Computed values

PBE gives LaGaSe3 [Imma] an E_form of -1.1 eV atom⁻¹.

PBE predicts that a 2D sheet of ZrHfSe4 (biaxial in-plane strain ε = +1%) has an electron affinity χ of 5.1 eV.

PBEsol gives Y4MgZnS8 [F-43m] (+0.75% uniaxial strain along [111]) a V/N of 24 Å³ per atom.

HSE06+D3(BJ) gives 6H-zinc monoselenide [P63mc] a calculated minimum direct energy gap of 2.545 eV. In experiments on ZnSe (F-43m), the band gap is 2.6 eV (0 K).

MS2 gives copper a compression modulus of 195 GPa. When it is measured, the bulk modulus is 137.8 GPa.

LDA gives alpha-SnO [P4/nmm] (+2.4% uniaxial strain along [001]) (remark: without LO-TO splitting) a highest optical phonon frequency at Γ of 473 cm-1.

PBEsol gives AuBa2SbS4 [Pmmm] a V/N of 28 Å³ per atom.

r2SCAN predicts that AlRu2Ta [P4/mmm] (+0.75% shear deformation between [100] and [001]) has a D(E) averaged from about 0.2 eV below to about 0.2 eV above E_F of 0.204 states/eV per atom, a Fermi velocity averaged over the Fermi surface of 5.008 10⁵ m/s, an elastic strain energy of 0.310 meV per atom and a shear component of the stress tensor of 0.899 GPa.

PET-OMAD-S (machine-learned potential) predicts that MoW3 [C2/m] (Immm atomic arrangement) has a relative energy E_rel (reference: P2/m ordering) of -1.170 meV per atom.

PBEsol+D3 predicts that BiSbSe2Te [R3m] has an E_form of -0.3 eV atom⁻¹.

PBEsol gives Mn2PdZn [P4/mmm] (remark: not the ground state) a net spin moment of 1.9 μ_B/atom.

SevenNet-0 (machine-learned potential) predicts that TiZrCrN3 [I4mm] has a polycrystalline shear modulus in the Voigt-Reuss-Hill approximation of 86.59 GPa, a Hill Young's modulus E_H of 234.1 GPa, an elastic stiffness constant C11 of 431.1 GPa, an elastic stiffness constant C12 of 288.4 GPa, an elastic stiffness constant C13 of 187.2 GPa and an elastic stiffness constant C33 of 286.6 GPa.

Stillinger-Weber (force field) gives CdZn2S3 [P3m1] (-1.5% uniaxial strain along [11-20]) a V/N of 21 Å³ per atom.

LDA predicts that HgNaSb [P63/mmc] has a V/N of 26 Å³ per atom.

PBE+D3(BJ) predicts that CdCaH2F2 [Cmmm] has an E_form of -1.6 eV atom⁻¹.

MACE-MPA-0+D3(BJ) (machine-learned potential) gives InScY2N4 [P2/m] a compression modulus of 174 GPa.

PBE predicts that CoPdCu [P-3m1] (-0.75% biaxial strain in the (0001) plane) has a net spin moment of 0.6 μ_B/atom.

PBEsol predicts that Ru4LaGdSi4 [Cmmm] (+1% (010) biaxial strain) has a V/N of 17 Å³ per atom.

PBEsol gives CeAlGe [I41md] a net spin moment of 0.3 μ_B/atom. In the lab, it shows a saturation moment per atom of 0.2667 μB (in a saturating field, along a, 1.8 K, vibrating-sample magnetometry at 140 kOe).

PBEsol gives Co2Hf [Fd-3m] (remark: doubtful) a net spin moment of 0.2 μ_B/atom.

PBEsol predicts that zinc(II) sulfide [P3m1] (-2% (0001) biaxial strain) has a V/N of 19 Å³ per atom. In the lab, unstrained ZnS (8-layer polytype, P63mc) shows a volume of 19.71 Å³/atom (diffraction).

r2SCAN gives RuNiAl2 [P4/mmm] a V/N of 13 Å³ per atom.

PBEsol gives Mo [Im-3m] (+0.8% biaxial strain in the (001) plane) a calculated band gap E_g of 0.0 eV. Experimentally, unstrained Mo (Im-3m) has a band gap of 0 eV (a metal, no gap).

PBEsol gives NiPdGeSi [Pm] (+2.4% [100] uniaxial strain, lateral dimensions fixed) (remark: doubtful: the k-mesh, or the interpolation on it, may be too coarse) an elastic strain energy of 5.314 meV per atom and an axial stress under uniaxial loading (tensile positive) of 4.690 GPa.

PBE gives Ti3Ta3Al2C4 [P-3m1] a V/N of 13 Å³ per atom.

PBEsol gives HgCdSSe [P3m1] (-1% (0001) biaxial strain) an elastic strain energy of 1.638 meV per atom and an avg. in-plane stress (+ = tension) of -0.904 GPa.

B3LYP+D3(BJ) gives MgHg5S6 [Cm] a calculated band gap E_g of 1.1 eV.

LAK predicts that In6N5As [Cm] has a D(E) averaged from about 0.4 eV below to about 0.4 eV above E_F of 0.054 states/eV per atom.

r2SCAN gives zirconium titanate [Pmmm] (uniaxial strain ε = +2% along [001]) a calculated minimum direct energy gap of 2.247 eV. In the lab, unstrained ZrTiO4 (alloy, Pbcn) shows a band gap of 3.65 eV (diffuse reflectance at room temperature).

WC predicts that AlGaNAs [P3m1] has a D(E) averaged from about 0.2 eV below to about 0.2 eV above E_F of 0.094 states/eV per atom.

PBEsol gives orthorhombic iron disulphide (remark: doubtful) a directionally averaged hole effective mass (harmonic mean) of 0.781 m_0.

LDA (VWN) gives YLaNa2O4 [C2/m] a directionally averaged hole effective mass (harmonic mean) of 1.472 m_0.